First-principles data

Within r2SCAN, the fluorine interstitial (F_i) in Fe7Mn2 in P-3m1 is found to have a change in cell volume induced by one extra fluorine atom of 13.6 Å3 and a change in total magnetization of the cell upon insertion of one F atom of 1.51 μ_B. ordered In0.25Al0.75Sb in P-43m was studied in G0W0 with spin-orbit coupling, where its calculated electronic band gap equals 1.46 eV. CuNi3 in I4/mmm was studied in r2SCAN, where its total magnetic moment per atom equals 0.48 Bohr magnetons per atom. Within r2SCAN+rVV10, Ag8In7PdSe8Te8 in C2 is found to have a cell volume per atom of 29.6 Å^3/atom. HgMoTi2 in P4/mmm was studied in r2SCAN, where its ρ_calc equals 9.54 g/cm^3, its decomposition energy ΔE_d (compound minus competing phases) equals -49 meV atom⁻¹, its cohesive energy equals 4.05 eV atom⁻¹ and its total DOS at the Fermi energy equals 0.77 per eV per atom. The (331) face of Pd3S4 in Fd-3m was studied in RPBE, where its electron work function equals 5.20 eV. Within r2SCAN, Al20CeCr2 in Fd-3m is found to have a cell volume per atom of 16.1 Å^3/atom. As measured, Al20CeCr2 (Fd-3m) has a volume of 16.54 Å³/atom (298 K, diffraction). BCeRh3 in Pm-3m was studied in r2SCAN, where its ΔE_f equals -0.80 eV atom⁻¹. Within a hydrogen-like model (on r2SCAN+rVV10's band mass), substitutional cadmium on the silver site (Cd_Ag) in AgAs2LaZn in P3m1 (remark: a hydrogen-like estimate) is found to have a HSE06 trap depth of the deepest defect level, relative to the nearest band edge of 0.01 eV and a dopant donor ionisation energy from the conduction-band edge calculated with HSE06 of 0.01 eV. Within HSE06, Ca3Se4Sn in R-3m is found to have a calculated minimum vertical gap between the valence and conduction bands of 2.06 eV and a calculated E_g^SOC of 1.99 eV. Ba3O5Si in I4/mcm was studied in HSE06, where its total magnetic moment per atom equals 0.00 Bohr magnetons per atom. Within evGW0, Ga2O6Sr3 in I4/mmm is found to have a calculated electronic band gap of 3.64 eV. Within r2SCANh, CaS32Y16Zn7 in P-43m is found to have a calculated electronic band gap of 2.00 eV. Within r2SCAN, In18Mo2O36Ti in P1 (remark: the magnetic order is undecided) is found to have a maximum local magnetic moment of 0.64 μ_B, a saturation magnetic polarisation J_s of 0.03 T and an energy of the lowest non-ferromagnetic order relative to the ferromagnetic state of 0.0 meV per magnetic atom. Within HSE06, BaRu2O6 in P-31m is found to have a calculated electronic band gap of 2.19 eV. Within r2SCAN+rVV10, Nb2O12P3 in R-3c (remark: the magnetic order is undecided) is found to have a total magnetic moment per atom of 0.06 Bohr magnetons per atom.